rhombohedral manganese scandium hafnium selenide MnSc2HfSe6 (space group R3) by r²SCAN+rVV10 -> V/N 24 Å³/atom
double perovskite Ba2MgMoO6 by r2SCAN -> V/N 13 Å³/atom
cubic Ga (space group Fm-3m), no spin by r2SCAN -> V/N 18 Å³/atom; vs experiment: Ga (Cmcm): volume 18.63 Å³/atom (220 K, diffraction)
triclinic VPO5 (space group P-1) by r2SCAN -> net magnetic moment μ 0.0 Bohr magnetons per atom
tetragonal vanadium oxide V4O5 (space group I4/m) by r²SCAN+U -> ρ 5.17 g/cm³, energy relative to the most stable decomposition products 9 meV per atom
cubic manganese antimonide MnSb3 (space group Im-3) by r2SCAN -> E_form -0.1 eV per atom
orthorhombic barium nickel oxide Ba3Ni2O5 (space group Pmma) by r²SCAN+U -> net magnetic moment μ 0.0 Bohr magnetons per atom
triclinic K3Mg4Ga4(NO)F24·H2O (space group P1), start: HSE06 by GW (G₀W₀@HSE06) -> theoretical electronic band gap 7.4 eV
triclinic barium chromium hafnium oxide BaCrHfO6 (space group P-1) by r2SCAN -> V/N 15 Å³/atom
monoclinic cobalt vanadium oxide Co2VO5 (space group C2/m) by r²SCAN+U -> incompressibility 77 GPa
SrCaAgF5 (space group P4/mmm) by r2SCAN -> ρ 3.63 g/cm³, energy relative to the most stable decomposition products 163 meV per atom, atomisation energy per atom 4.70 eV per atom
orthorhombic copper gold chromium oxide CuAuCrO5 (space group Cmc2_1) by r²SCAN+U -> ρ 5.44 g/cm³, energy relative to the most stable decomposition products 155 meV per atom